Simulation summary

Within PET-OMat-S (machine-learned potential), hexagonal CuGe2Mg4Pd (P-6m2) is found to have a wavenumber of the lowest-lying optical phonon at the Brillouin zone centre (negative if imaginary) of 58.11 cm^-1.

monoclinic S2SbSc (C2/c) was studied in r²SCAN, where its formation energy equals -1.35 eV atom⁻¹.

trigonal Ag7Ga2 (P-3m1) was studied in PET-OMat-S (machine-learned potential), where its G_H equals 13.18 GPa, its E_VRH equals 37.49 GPa, its second-order elastic constant C11 equals 117.5 GPa, its second-order elastic constant C12 equals 71.26 GPa, its second-order elastic constant C13 equals 51.41 GPa and its second-order elastic constant C33 equals 134.4 GPa.

Within r²SCAN, hexagonal yttrium monocarbide (P63/mmc) is found to have a ρ_calc of 5.011 g/cm3, an average nearest-neighbor distance ⟨d_NN⟩ of 2.563 Å, a unit-cell parameter a of 3.495 Å, a lattice parameter c of 6.322 Å and a shortest interatomic distance involving Y of 2.563 Å.

trigonal AlBiSSi (P3m1) was studied in r2SCAN+D3(BJ), where its formation energy equals -0.32 eV atom⁻¹.

CuNbO3 (C2/m) (+4.5% uniaxial strain along [100], other dimensions held) was studied in HSE06, where its average nearest-neighbor distance ⟨d_NN⟩ equals 1.855 Å, its minimum first-shell distance around O equals 1.771 Å and its longest O bond length in the first coordination shell equals 2.083 Å.

In3PbBi (P21/m) was studied in optB86b-vdW, where its calculated energy gap equals 0.00 eV.

Within HSE06+D3(BJ), C10H8Cl2F2N2Pt (P-1) is found to have a mean atomic volume of 11.8 Å³ per atom. Measurements on it find a volume of 11.95 Å³/atom (150 K, diffraction).

cubic Cs2F6LiRh (Fm-3m) was studied in LDA, where its formation energy equals -2.56 eV atom⁻¹.

Within QSGW, monoclinic PbS3 (P21/m) (at 1.5 GPa) (remark: doubtful) is found to have a calculated direct band gap of 0.709 eV and a median ħω of optical transitions of 2.685 eV.

Within HSE06, rhombohedral BGa3InP5 (R3m) (-2.25% biaxial strain in the (11-20) plane, other dimensions held) is found to have an average nearest-neighbor distance ⟨d_NN⟩ of 2.225 Å, a minimum first-shell distance around P of 1.931 Å and a longest P bond length in the first coordination shell of 2.473 Å.

monoclinic Br5CaTi (C2/c) was studied in r²SCAN, where its d_avg (Br site to first-shell neighbours) equals 2.580 Å.